Mo1 N2 W1 [P-3m1, No. 164], +1% biaxial strain in the (0001) plane
functional: rSCAN
average DOS within approximately ±0.2 eV of the Fermi level: 0.424 states/eV per atom
average Fermi velocity: 7.522 10⁵ m/s

Mn1 O6 Pb2 Ti1 [P4/mmm, No. 123]
functional: MACE-MPA-0 (machine-learned potential)
elastic stiffness c44: 89.03 GPa

NiO [F-43m]
functional: LDA
bulk modulus K: 189 GPa
experiment: NiO (Fm-3m): bulk modulus = 205 GPa

Ba1 Eu3 O4 [Pm-3m, No. 221]
functional: PBEsol
maximum atom-resolved spin moment: 6.721 Bohr magnetons

GePb3C3Sn [R3m]
functional: PBEsol
formation energy from the elements: 1.11 eV/atom

B2 YZn [Pm-3m]
functional: PBEsol
average DOS within approximately ±0.2 eV of the Fermi level: 1.141 states/eV per atom
average Fermi velocity: 2.911 10⁵ m/s
shear modulus (VRH average): 34.44 GPa
Young's modulus (Voigt–Reuss–Hill average): 87.96 GPa
elastic stiffness c11: 94.89 GPa
elastic stiffness c12: 51.21 GPa
experiment: C11 = 94 GPa, C12 = 46.5 GPa (single crystal, single-crystal measurement)

Mo1 S4 Sn1, freestanding sheet, on the lattice of ZrSnS4
functional: PBE
remark: doubtful
average DOS within approximately ±0.2 eV of the Fermi level: 0.409 states/eV per atom

Mo2Re [Fmmm], -1% biaxial strain in the (001) plane
functional: PBEsol
mean atomic volume: 14.9 A^3/atom

Ge9 Si1 [Imm2, No. 44]
functional: GFN1-xTB (tight binding)
bulk modulus K: 69 GPa

HfSeTe, sheet, +4.8% biaxial strain in its plane
functional: PBE
average distance from each atom to its closest neighbor: 2.789 Å
thickness between the outermost atoms: 3.170 Å
minimum distance from Hf to its nearest neighbors: 2.715 Å
d_max from Hf to its first coordination shell: 2.937 Å

HfZrN2 [Amm2]
functional: PBEsol
computed electronic band gap: 0.00 eV

Cd1 Hg1 S2 [Pmm2, No. 25]
functional: PBE
mean atomic volume: 26.6 A^3/atom

Ga2 S1 Se1 [R3m, No. 160]
functional: LDA (VWN)
direction-averaged hole mass m_h (harmonic mean): 0.265 m_e

zinc-blende indium monophosphide [F-43m, No. 216], +3% biaxial strain in the (001) plane
functional: r²SCAN
remark: without LO-TO splitting
highest-frequency Γ mode without LO–TO splitting: 286 1/cm
experiment: unstrained InP (zinc blende, F-43m): highest zone-centre phonon = 302 cm⁻¹ (confocal micro-Raman)

Al5 As2 P2 Sb1 [I-4m2, No. 119]
functional: PBE
remark: doubtful
direction-averaged hole mass m_h (harmonic mean): 0.400 m_e

O4 Si1 Sn1 [I4_1md, No. 109]
functional: PBEsol
remark: without LO-TO splitting
highest-frequency Γ mode without LO–TO splitting: 854 1/cm